First-principles data

- AlGaN2 [P3m1]: LDA calculated maximum gap around the Fermi energy 2.775 eV, calculated HOMO-LUMO gap 2.775 eV
- monoclinic Sc2Ga2SiO8 [C2/m]: PBE calculated maximum gap around the Fermi energy 3.354 eV, calculated HOMO-LUMO gap 3.354 eV
- tetragonal InAlP2 [P-4m2], neutral Cu interstitial (Cu_i), periodic cell with 32 atoms: PBE calculated maximum gap around the Fermi energy 1.135 eV, calculated HOMO-LUMO gap 0.000 eV [observed: Al0.5In0.5P (alloy, F-43m): smallest direct gap = 2.69 eV (film, 5 K)]
- X1-lanthanum oxyorthosilicate, substitutional Sb impurity at the Si site (Sb_Si), on 1 of 4 sublattice sites: PBEsol calculated maximum gap around the Fermi energy 2.241 eV, calculated HOMO-LUMO gap 0.480 eV [observed: La2SiO5 (P21/c): optical gap = 4.94 eV (undoped, indirect Tauc plot, diffuse reflectance)]
- Pb4SnTe5 [C2/m], neutral Sn-on-Pb antisite (site 1 of 2), 30-atom cell: PBEsol calculated maximum gap around the Fermi energy 0.381 eV, calculated HOMO-LUMO gap 0.381 eV [observed: Pb0.8Sn0.2Te (alloy, Fm-3m): band gap = 0.21 eV (300 K, p-type, electrolyte contact, near-surface region, capacitance-voltage extrapolation)]
- monoclinic GaAl4As5 [Cm], substitutional Pb impurity at the Al site (Pb_Al) (site 4 of 4), on 1 of 20 sublattice sites: PBE+D3 calculated maximum gap around the Fermi energy 1.115 eV, calculated HOMO-LUMO gap 0.000 eV
- K2ClBr [R-3m]: HSE06@PBE calculated maximum gap around the Fermi energy 5.777 eV, calculated HOMO-LUMO gap 5.777 eV
- orthorhombic KNaLi2Te2 [Pmma], neutral Te-site vacancy (V_Te) (site 1 of 2), periodic cell with 24 atoms: PBE calculated maximum gap around the Fermi energy 0.891 eV, calculated HOMO-LUMO gap 0.300 eV
- greenockite (cadmium sulfide), neutral S-site vacancy (V_S), periodic cell with 36 atoms: PBEsol calculated maximum gap around the Fermi energy 1.695 eV, calculated HOMO-LUMO gap 1.695 eV [observed: undoped CdS (P63mc): band gap = 2.4 eV (bulk)]
- tetragonal Ga2Al2PAs3 [P-4m2], substitutional Si impurity at the Ga site (Si_Ga), biaxially strained by +0.5% in the ordered crystal's own (001) plane, 1 out of 8: LDA calculated maximum gap around the Fermi energy 1.051 eV, calculated HOMO-LUMO gap 0.000 eV
- monoclinic Ag2ZnSiO4 [Pc], substitutional Ga impurity at the Si site (Ga_Si), on 1 of 4 sublattice sites: r2SCAN+rVV10 calculated maximum gap around the Fermi energy 0.878 eV, calculated HOMO-LUMO gap 0.000 eV
- vacancy-ordered double perovskite cesium zirconium iodide, substitutional Ba impurity at the Cs site (Ba_Cs), 25% Ba substitution: HSE06 calculated maximum gap around the Fermi energy 2.134 eV, calculated HOMO-LUMO gap 0.204 eV, total spin moment ms of the cell 1 μ_B, maximum spin magnetic moment on a single atom 0.591 μ_B
- orthorhombic Ba3HfTi2O9 [Pmm2], neutral O-site vacancy (V_O) (site 3 of 6), periodic cell with 30 atoms: HSE06 (remark: doubtful: the moment doesn't fit the electron count, so bands are partly filled on this k-mesh) calculated maximum gap around the Fermi energy 2.075 eV, calculated HOMO-LUMO gap 0.000 eV, total spin moment ms of the cell 1.5 μ_B, maximum spin magnetic moment on a single atom 0.141 μ_B
- monoclinic TiSiO4 (titanium orthosilicate) [C2/m], neutral O-site vacancy (V_O) (next to 3 Si), periodic cell with 36 atoms: r2SCAN calculated maximum gap around the Fermi energy 3.075 eV, calculated HOMO-LUMO gap 0.000 eV
- α-tungsten trioxide [P4/nmm], neutral interstitial O (O_i), periodic cell with 32 atoms: RPBE calculated maximum gap around the Fermi energy 0.207 eV, calculated HOMO-LUMO gap 0.161 eV [observed: undoped WO3 (monoclinic, P21/c): band gap = 2.8 eV]
- rhombohedral Li2TaNbO6 [R3], neutral Nb-site vacancy (V_Nb), periodic cell with 40 atoms: r2SCAN calculated maximum gap around the Fermi energy 1.867 eV, calculated HOMO-LUMO gap 0.000 eV